First-principles data

Ru3Co7Cu4 (space group P3m1, trigonal), substitutional palladium impurity at the copper site (PdCu) (next to 3 Co, 6 Cu and 3 Ru), 8.33% Pd; PBEsol; a: 2.563 angstrom; c-axis lattice parameter: 28.48 angstrom; ⟨dNN⟩ (dopant site, 12-fold coordination): 2.601 angstrom; ΔV/V (per-atom volumes): 0.698 %
Pd2AuCu4 (space group Cmcm, orthorhombic); MS-B86bl (remark: doubtful: it includes the strain energy of another functional's geometry); heat of formation: -0.1 eV per atom
ZrTaC(110) surface (space group C2/m, monoclinic), 12.1 Å film; PBEsol; vacuum work function: 3.1 eV
Mn5Al (space group Cmmm, orthorhombic); MACE-MPA-0 (machine-learned potential); mean atomic volume: 11 Å3/atom
Ni3AlTe4 (space group I-42m, tetragonal); BEEF-vdW; average DOS within approximately ±0.4 eV of the Fermi level: 0.915 states/eV per atom
Mg3Y2(110) surface (space group P4/mmm, tetragonal), 10.5 Å film; HSE06; computed bandgap energy: 0.0 eV
KRhSe2(10-10) surface (space group P-3m1, trigonal), 16.5 Å film; GW (G0W0 from PBEsol); computed bandgap energy: 1.2 eV
ordered CdSe0.75Te0.25 (space group P3m1, trigonal), substitutional bismuth impurity at the selenium site (BiSe) (site 1 of 6), 1 in 18; AM05; computed gap between the highest occupied and lowest unoccupied levels: 0.000 eV
Mn2Cr3AlS8 (space group R-3m), neutral Mn vacancy, 28-atom cell; PBEsol (remark: doubtful: the moment doesn't fit the electron count, so bands are partly filled on this k-mesh); computed largest Eg near the Fermi energy: 0.319 eV; computed gap between the highest occupied and lowest unoccupied levels: 0.000 eV
Ta3Nb4CN6 (space group P3m1); r2SCAN; heat of formation: -1.2 eV per atom
Ba2AuP(11-20) surface (space group R3m, rhombohedral), 11.4 Å film; PBEsol; computed smallest direct gap: 0.752 eV
Ca3Ni6Cu2Al (space group C2/m, monoclinic), neutral missing copper atom (VCu), 36-atom cell; r2SCAN; average outward displacement of the defect's nearest neighbors: -0.009 angstrom; largest displacement of a host atom: 0.193 angstrom
UPS (space group P4/nmm), As substituting for S, 1 in 8; optB88-vdW+SOC; average DOS within approximately ±0.4 eV of the Fermi level: 1.406 states/eV per atom; total magnetic moment per cell: 10.31 Bohr magnetons; highest spin magnetic moment among all atomic sites: 1.325 Bohr magnetons; largest single-atom μ_orb (magnitude): 1.709 Bohr magnetons
BaSr2AlO4F (space group I4/mcm), Ge substituting for Al, 1 in 4; LDA (remark: doubtful: the moment doesn't fit the electron count, so bands are partly filled on this k-mesh); total magnetic moment per cell: 0.891 Bohr magnetons; highest spin magnetic moment among all atomic sites: 0.173 Bohr magnetons
Ti8ZnSb2(001) surface (space group C2/m, monoclinic), 19.1 Å film; r2SCAN; average nearest-neighbor distance: 2.775 angstrom; film thickness measured between the outermost atomic centers: 18.16 angstrom; smallest interatomic separation: 2.713 angstrom
La4Pd2Sn5 (space group C2/m); r2SCAN; heat of formation: -0.9 eV per atom
ScSe (space group P63/mmc, hexagonal), neutral missing selenium atom (VSe), 36-atom cell; PBEsol; average outward displacement of the defect's nearest neighbors: -0.023 angstrom; largest displacement of a host atom: 0.031 angstrom
Ca3Co2O6 (space group R-3c, rhombohedral); r²SCAN+rVV10; highest spin magnetic moment among all atomic sites: 2.909 Bohr magnetons; vs experimental value: ordered moment 5.1 μB (rhombohedral, single crystal, for Co, single-crystal magnetization)
paramontroseite VO2, substitutional magnesium impurity at the vanadium site (Mg_V), 1 in 8; r2SCAN; average DOS within approximately ±0.4 eV of the Fermi level: 0.271 states/eV per atom; spin polarization near the Fermi level: 84.17 %; total magnetic moment per cell: 5 Bohr magnetons; highest spin magnetic moment among all atomic sites: 1.148 Bohr magnetons
L21 CrCo2Ga, substitutional silicon impurity at the gallium site (SiGa), 1 in 8; PBEsol+DMFT; maximum long-time d-shell magnetic moment in the paramagnetic phase: 2.730 Bohr magnetons; instantaneous d-shell moment (maximum over sites): 3.168 Bohr magnetons
Zr2Ti2VN5 (space group R3m, rhombohedral), substitutional oxygen impurity at the nitrogen site (O_N) (next to 3 V and 3 Zr), 1 in 20; PBEsol; a: 3.064 angstrom; c-axis lattice parameter: 37.42 angstrom; ⟨dNN⟩ (dopant site, 6-fold coordination): 2.270 angstrom; ΔV/V (per-atom volumes): 0.276 %
hexagonal Mn3Ge; LDA; average DOS within approximately ±0.4 eV of the Fermi level: 0.948 states/eV per atom; spin polarization near the Fermi level: -21.22 %; highest spin magnetic moment among all atomic sites: 3.249 Bohr magnetons; vs experimental value: ordered moment 2.4 μB (D0_19, for Mn, 77 K, composition Mn3.4Ge)
Sr2Bi3(001) surface (space group Pnna, orthorhombic), 9.9 Å film; HSE06; computed bandgap energy: 0.0 eV
TaNiP(100) surface (space group Pnma, orthorhombic), 12.1 Å film; mBEEF (remark: doubtful: it includes the strain energy of another functional's geometry); specific surface energy: 2.5 J/m^2